Computed values

When Y3AlO in Pm-3m is calculated with MACE-MPA-0 (machine-learned potential) (remark: without LO-TO splitting), the highest phonon wavenumber at q = 0 (without LO–TO splitting) is 358 cm-1.

We ran optPBE-vdW on tetragonal ScN in P42/mnm and found that its volume per atom is 15 Å^3/atom. As measured, ScN (Fm-3m) has a volume of 11.46 Å³/atom (diffraction).

When monoclinic HgZn3S2Se2 in Pm ([100] axis strained by +3%, remaining dimensions unchanged) is calculated with MACE-MPA-0 (machine-learned potential), the E(ε) − E(0) is 7.042 meV/atom and the axial stress under uniaxial loading (tensile positive) is 3.107 GPa.

We ran rVV10 on trigonal NbMo2Se2Te4 in P3m1 (ε_biax = -1.5% in the (0001) plane) and found that its calculated band-gap energy is 0.0 eV.